Calculated properties

## ordered Hf<sub>0.25</sub>Ti<sub>0.75</sub>O<sub>2</sub> (Cm), -1% isotropic strain within the (001) plane
PET-OMat-S (machine-learned potential) results
volume: 12.2 Å³/atom

## Ga<sub>2</sub>CdAu<sub>2</sub>La (P-3m1)
MACE-MPA-0 (machine-learned potential) results
volume: 21.6 Å³/atom

## HgRh<sub>3</sub>La<sub>2</sub> (R-3m)
PBEsol results
volume: 19.5 Å³/atom

## La<sub>2</sub>BaO<sub>4</sub> (Cmcm)
PET-MAD-S 1.6 (machine-learned potential) results
volume: 18.3 Å³/atom

## C<sub>16</sub>H<sub>11</sub>BrO (P2<sub>1</sub>/c), at 1 GPa
rVV10 results
volume: 9.6 Å³/atom
lab value: C16H11BrO (P21/c) at ambient pressure: volume = 10.64 Å³/atom (153 K, diffraction)

## ordered ZnS<sub>0.75</sub>Te<sub>0.25</sub> (R3m)
WC results
volume: 21.2 Å³/atom

## thallium lead triiodide (Pnma)
PBEsol results
volume: 38.7 Å³/atom
lab value: TlPbI3 (Cmcm): volume = 40.81 Å³/atom (diffraction)

## GaNiFeTi (F-43m)
PBEsol results
remark: not the ground state
volume: 12.1 Å³/atom

## Zn<sub>8</sub>Pt (I4/mmm)
SOGGA11 results
volume: 15.4 Å³/atom

## Rb4AuI2Cl (P2/m)
HSE06 results
volume: 46.2 Å³/atom

## In4Cd3 (R-3m)
PET-OMAD-S (machine-learned potential) results
remark: doubtful: it relaxed to a cell whose proportions differ from the given one's by over 8%
volume: 24.0 Å³/atom

## ordered Hf<sub>0.25</sub>Ti<sub>0.75</sub>S<sub>2</sub> (C2/m)
r2SCAN results
volume: 19.8 Å³/atom

## Al<sub>8</sub>Au (I4/mmm), -0.75% isotropic strain within the (100) plane
PBEsol results
volume: 16.0 Å³/atom

## Rb2AgBiBr6 (Fm-3m), +1% uniaxial strain along [111]
PBEsol results
volume: 34.8 Å³/atom

## Rb3KIn4P4H4 (R3m)
PBEsol results
volume: 23.8 Å³/atom

## Sn<sub>2</sub>Pb<sub>3</sub>MgSe<sub>6</sub> (P3m1), -2% strain applied along the [11-20] axis
r2SCAN results
volume: 27.0 Å³/atom